First-principles data

With DFT-r2SCAN, we obtain for YF3 in P-3c1 a volume of 11.5 Å³/atom. When YF3 (Pnma) is measured, the volume is 11.95 Å³/atom (diffraction).

With DFT-r2SCAN, we obtain for MoWNbTa in F4̄3m a mass density of 13.74 g/cm^3, an energy relative to competing phases of 19 meV per atom, a crystal binding energy relative to isolated atoms of 7.11 eV/atom and a DOS(E_F) of 0.59 per eV per atom. Experiment gives MoWNbTa (bcc, Im-3m) a density of 13.75 g/cm³ (as-cast, near-equiatomic).

With r²SCAN+U, we obtain for CuLiO₂ in C2/m a calculated band-gap energy of 0.88 eV.

Calculations on Be7SiN6 in Pmm2 with DD-RSH-CAM yield a calculated band-gap energy of 4.97 eV.